Simulation summary

| crystal | symmetry | functional | volume [Å³ per atom] | experiment |
|---|---|---|---|---|
| Pt4NiPd3Si8 | Pm, no. 6 | PET-OMat-S (machine-learned potential) | 14.9 | - |
| AlSb (aluminum antimonide) | - | PBEsol | 29.3 | volume = 28.86 Å³/atom (diffraction) |
| ordered Ba0.25Ca0.25Sr0.5ZrO3 | Imm2, no. 44 | PBEsol | 14.3 | - |
| Ga2AlSb3 | Imm2 | PET-MAD-S 1.6 (machine-learned potential) | 29.1 | - |
| NiS | P42/mmc | PET-OMat-S (machine-learned potential) | 15.8 | NiS (R3m): volume = 14.02 Å³/atom (diffraction) |
| 4H-Au | P63/mmc | EAM (force field) | 17.0 | Au (Fm-3m): volume = 16.88 Å³/atom (293 K, diffraction) |
| PdSe2 | Pa-3 | MACE-MPA-0 (machine-learned potential) | 20.4 | PdSe2 (Pbca): volume = 21.20 Å³/atom (diffraction) |
| fluorite-type magnesium fluoride | - | PET-MAD-S 1.6 (machine-learned potential) | 9.9 | MgF2 (P42/mnm): volume = 10.73 Å³/atom (diffraction) |
| MoReSe4 | Cm, no. 8 | PBE+D3(BJ) | 19.6 | - |
| ordered Mg0.5Zn0.5O | P-4m2, no. 115 | PBEsol | 11.8 | - |
| SrZn2Sb2 | P-3m1, no. 164 | PBEsol | 26.5 | volume = 27.06 Å³/atom (diffraction) |
| ordered In0.5Ga0.5N | Cm, no. 8 | PBEsol | 13.3 | - |
| MoRuSi2 | Pmm2, no. 25 | PBEsol | 13.7 | - |
| HgGeSb2 | R3m, no. 160 | LDA | 30.9 | - |
| CuAg7Cd4 | P-3m1, no. 164 | PBE | 19.3 | - |
| Bi3SbSeTe5 | Cm, no. 8 | rVV10 | 34.7 | - |
| PdNiGe | P4/nmm, no. 129 | MACE-MPA-0 (machine-learned potential) | 14.0 | - |
| pyrite-type tin dioxide | - | MACE-MPA-0 (machine-learned potential) | 11.4 | SnO2 (P42/mnm): volume = 11.92 Å³/atom (diffraction) |
| ZrGe2 (zirconium digermanide) | Cmcm, no. 63 | PET-MAD-S 1.6 (machine-learned potential) | 18.3 | volume = 17.78 Å³/atom (diffraction) |
| PbSn3O4 | Pmm2 | PET-OMAD-S+D3(BJ) (machine-learned potential) | 16.5 | - |
| Sr2TaTiO6 | Fm-3m, no. 225 | SevenNet-0 (machine-learned potential) | 12.9 | - |
| Nb2RuPt | P4/mmm, no. 123 | PBEsol | 15.7 | - |
| CoNiSi4 | Pmmn, no. 59 | PBEsol | 12.6 | - |
| rutile TiO2 | P42/mnm | PBEsol | 10.3 | volume = 10.41 Å³/atom (diffraction) |
| SeS (selenium monosulfide) | P4/mmm, no. 123 | LDA | 18.9 | - |
| InAs (indium arsenide) | - | r2SCAN | 28.5 | volume = 27.79 Å³/atom (diffraction) |
| Si2C (disilicon carbide) | C2221, no. 20 | r2SCAN | 12.3 | - |
| PtCoCu4Ni2 | P4/mmm, no. 123 | PBE | 12.1 | - |
| B20 CoGe | P213 | vdW-DF-cx | 12.2 | - |
| PdNiGeSi | Pmm2, no. 25 | PBE | 14.0 | - |
| ordered Hf0.5Zr0.5O2 | Pc, no. 7 | PBEsol | 11.1 | - |
| fluorite-type PtAl2 | Fm-3m | PET-MAD-S 1.6 (machine-learned potential) | 17.2 | volume = 17.20 Å³/atom (diffraction) |